DFT results

wurtzite ZnO (P63mc), (10-10) surface, 11.4 Å film by PBE -> VBM depth below vacuum 5.83 eV; vs experimental value: ionisation energy = 7.82 eV ((10-10) face)
In2GaAlP4 (P3m1), Ge substituting for Al, 1 in 4 by PBE -> substitution energy 1.64 eV
CsCl-type AuMg, neutral gold vacancy defect (Vac_{Au}), 32-atom simulation cell, Au-rich chemical potentials by PET-OMAD-S (machine-learned potential) -> formation energy 1.08 eV
SnSi5 (Fmm2), Ge substituting for Si (site 6 of 7), 1 in 30 by PET-OMAD-S (machine-learned potential) -> substitution energy 0.00 eV
HgZnSeTe (P3m1) by SevenNet-l3i5 (machine-learned potential) -> lowest optical-branch frequency at the BZ center (negative for an imaginary mode) 28.96 cm-1
MgInAlO₄ (R3m), neutral interstitial oxygen (Oᵢ), 28 atoms per supercell by PBEsol -> max. displacement of host atoms 0.821 angstrom
alumotantite (aluminum orthotantalate) by MACE-MPA-0+D3(BJ) (machine-learned potential) -> atomic volume 10.2 Å^3/atom; vs experimental value: volume = 10.06 Å³/atom (diffraction)
CoNiSi (F-43m), (110) surface, 3.8 Å film by PBEsol -> calculated Eg 0.00 eV
TaMoSe₂Te₂ (P3m1), neutral interstitial hydrogen atom (Hᵢ), 24-atom supercell, referenced to the pure elements by r2SCAN+rVV10 -> formation energy -0.90 eV
MnFe (P4/mmm), (110) surface plane, 6.9 Å thick film by BLYP (remark: doubtful) -> calculated Eg 0.00 eV
Ca₂TiNbO₆ (P4/mmm) by PBE (remark: doubtful: it includes the strain energy of another functional's geometry) -> ΔHf -2.94 eV/atom
Sr2ZrTiO6 (Fm-3m) by r2SCAN -> relative permittivity εr (electronic contribution, averaged over directions) 4.804, directionally averaged long-wavelength refractive index 2.192, birefringence (ne − no) 0.000